Calculated properties

compound; symmetry; system; method; remark; result; lab value
TiW3; Fm-3m, No. 225; (210) slab; r2SCAN meta-GGA; -; electron work function 4.14 eV; -
Fe5Ni2; I4/mmm, No. 139; (001) slab; r2SCAN meta-GGA; -; electron work function 4.20 eV; -
LaSnZn; P63/mmc, No. 194; -; r2SCAN meta-GGA; -; net magnetic moment μ 0.00 μB per atom; -
Cu2MgO4; I41/amd, No. 141; (001) slab; r2SCAN+U+rVV10; -; γ_surf 0.96 J/m2; -
Hf3O32Sr24Zr; Pm-3m, No. 221; -; r2SCAN meta-GGA; -; net magnetic moment μ 0.00 μB per atom; -
Bi6O12Sb; R-3, No. 148; (11-20) slab; r2SCAN meta-GGA; -; γ_surf 0.19 J/m2; -
In7NiO32V8; C2/m, No. 12; -; r2SCAN meta-GGA; -; volume per atom 13.3 A^3/atom; -
La2TiO5; Cmcm; -; DD-r2SCANH with spin-orbit coupling; -; calculated energy gap 5.69 eV; -
cobalt disulphide; Pa-3, No. 205; -; r2SCAN meta-GGA; -; volume per atom 14.1 A^3/atom; volume = 14.16 Å³/atom (295 K, diffraction)
GeNaP; P63mc, No. 186; (10-13) slab; r2SCAN+rVV10; may be polar; γ_surf 0.84 J/m2; -
MnP-type iridium monosilicide; Pnma, No. 62; dilute-limit In incorporation; r2SCAN meta-GGA; -; "Si-site substitutional solution enthalpy of In 0.67 eV; enthalpy of solution of In substituting for Si at the solubility limit 0.87 eV; In_Si defect relaxation volume ΔV_rel 7.3 Å3; binding energy between a vacancy and substitutional indium on the silicon site 0.55 eV"; -
GaLa12Ni6; Im-3, No. 204; -; r2SCAN meta-GGA; -; volume per atom 27.6 A^3/atom; -